According to HSE06+D3, TeAsI (P63mc) has a calculated band-gap energy of 1.5 eV.
According to PET-OMAD-S (machine-learned potential), CuMgRhSc (F-43m) has a longitudinal sound speed in the polycrystalline material of 4.988 km s⁻¹, an isotropic aggregate V_S of 2.419 km s⁻¹ and a Debye temperature (elastic) of 324.4 K.
According to PBEsol, BN (F-43m) (+0.75% shear strain between [110] and [001]) has a calculated smallest direct gap of 8.675 eV. Experimentally, BN (hexagonal (layered), P63/mmc) has a smallest direct gap of 6.42 eV (film, 300 K, photocurrent excitation spectroscopy).
At the optPBE-vdW level, chalcopyrite As2SnZn (I-42d) (+1% biaxial strain in the (001) plane, other dimensions held) shows a frequency of the lowest Γ-point optical mode (negative values denote imaginary frequencies) of 59.13 1/cm.